Simulation summary

[r²SCAN] scandium tantalate (Cmc21) (remark: doubtful): mean electron mass = 2.09 m_e
[GGA-PBE] defect stannite zinc indium selenide: mean electron mass = 0.11 m_e
[r2SCAN+rVV10] strontium titanate (Imma), biaxially strained by -1.6% in the (001) plane: mean electron mass = 0.66 m_e; vs observed: SrTiO3 (Pm-3m): electron mass 1.8 mₑ (roughly, a density-of-states mass, at light doping, below 9 K, from the electronic specific heat, on Nb-doped single crystals)
[GGA-PBE] defect chalcopyrite mercury thiogallate (I-4): mean electron mass = 0.19 m_e
[PBE+D3(BJ)] ordered GaTe0.25Se0.75 (P3m1), biaxially strained by +0.5% in the (0001) plane: mean electron mass = 0.08 m_e
[GGA-PBE] ordered Zr0.75Ti0.25O2 (I-42m), biaxially strained by -1.5% in the (001) plane: mean electron mass = 3.03 m_e
[GGA-PBE] ZnTlGaO4 (R3m), [11-20] axis strained uniaxially by +1%: mean electron mass = 0.11 m_e
[LAK] Sc2InAl3Cd3O12 (Cm): mean electron mass = 0.44 m_e
[GFN1-xTB (tight binding)] TiSnPt2S8 (C2/m), biaxially strained by +2.4% in the (001) plane (remark: doubtful: it relaxed to a cell whose proportions differ from the given one's by over 8%): mean electron mass = 1.06 m_e
[LDA] ordered Si2.5Ge0.5N4 (Pm), under biaxial strain of +3% in the (001) plane, other dimensions fixed: mean electron mass = 0.51 m_e
[GGA-PBEsol] Hf2PbSiO8 (I-4m2): mean electron mass = 0.57 m_e
[r²SCAN] AlGaP2Se8 (C2): mean electron mass = 0.72 m_e
[GGA-PBEsol] 3C-germanium carbide: mean electron mass = 0.32 m_e
[LDA] InGa2N3 (Cmc21): mean electron mass = 0.11 m_e
[LDA] LuInTa2O8 (P2): mean electron mass = 2.02 m_e
[r²SCAN] Ga6PAs5 (P3m1), biaxially strained by -2.4% in the (10-10) plane: mean electron mass = 0.17 m_e
[GGA-PBEsol] KInSe2 (I-42d): mean electron mass = 0.24 m_e
[GFN1-xTB (tight binding)] Si2GeN4 (P21/m), [010] axis strained uniaxially by +2%: mean electron mass = 0.98 m_e
[r²SCAN] Cs2AgAuI3Cl3 (Amm2), Amm2-type order, 67% pairs of dissimilar atoms: mean electron mass = 0.53 m_e
[r²SCAN] antifluorite beryllium carbide, [111] axis strained uniaxially by -0.75%: mean electron mass = 0.29 m_e
[r2SCAN+D3(BJ)] Rb2CdF2Cl2 (P4/mmm): mean electron mass = 0.49 m_e
[non-SCC DFTB (tight binding)] lonsdaleite (carbon) (P63/mmc), biaxially strained by -0.8% in the (0001) plane: mean electron mass = 0.46 m_e; vs observed: unstrained C (diamond, Fd-3m): electron mass 0.386 m_e (single crystal, conductivity, time-resolved cyclotron resonance)
[revPBE+D3] RbKBrI (P4/mmm), biaxially strained by +2.4% in the (001) plane: mean electron mass = 0.40 m_e
[GGA-PBE] Pb3Zr2TiO9 (Pm) (remark: doubtful): mean electron mass = 0.56 m_e
[r²SCAN] CsNaSe (F-43m): mean electron mass = 0.32 m_e
[LAK] Sc2InGa2N5 (R-3m): mean electron mass = 0.42 m_e
[WC] Cs4BiTaCl12 (R-3m), biaxially strained by -1% in the (0001) plane (remark: doubtful): mean electron mass = 3.94 m_e
[r2SCAN+rVV10] YLuSi2O7 (C2/m): mean electron mass = 0.50 m_e
[LDA] antimony trisulfide, free-standing 2D crystal: mean electron mass = 0.20 m_e
[GGA-PBE] BiSbI6, sheet: mean electron mass = 0.51 m_e
[PBE+D3(BJ)] Ga3SeS2 (C2/m), +1.6% biaxial strain in the (010) plane, other dimensions held: mean electron mass = 0.17 m_e
[PBE+rVV10L] Sn2CO6 (C2) (remark: doubtful: it relaxed to a cell whose proportions differ from the given one's by over 8%): mean electron mass = 0.33 m_e